Simulation summary

| crystal | space group | case | theory | remark | result | observed |
|---|---|---|---|---|---|---|
| Cd25Fe2S27 | Imm2 | close pair | HISS | doubtful | computed largest eigenvalue gap in the neighborhood of the Fermi level 1.896 eV; computed highest occupied to lowest unoccupied eigenvalue gap 1.896 eV | - |
| Ga5P3As2 | Imm2 | - | AK13 | - | computed largest eigenvalue gap in the neighborhood of the Fermi level 2.097 eV; computed highest occupied to lowest unoccupied eigenvalue gap 2.097 eV | GaAs0.4P0.6 (alloy, F-43m): band gap = 2.1 eV (300 K) |
| orthorhombic Ba3PAs | Cmmm | - | r²SCAN | - | computed largest eigenvalue gap in the neighborhood of the Fermi level 0.383 eV; computed highest occupied to lowest unoccupied eigenvalue gap 0.383 eV | - |
| monoclinic Na2Te3Mo3O16 | C2 | neutral O vacancy (site 3 of 8), periodic cell with 24 atoms | MN15 | doubtful: a hybrid seldom loses a moment, so this one has probably kept a false state from its start | computed largest eigenvalue gap in the neighborhood of the Fermi level 4.465 eV; computed highest occupied to lowest unoccupied eigenvalue gap 4.465 eV; total magnetic moment per cell 0.000 Bohr magnetons; highest spin moment of any atom 0.847 Bohr magnetons | undoped Na2Te3Mo3O16 (C2): band gap = 2.95 eV |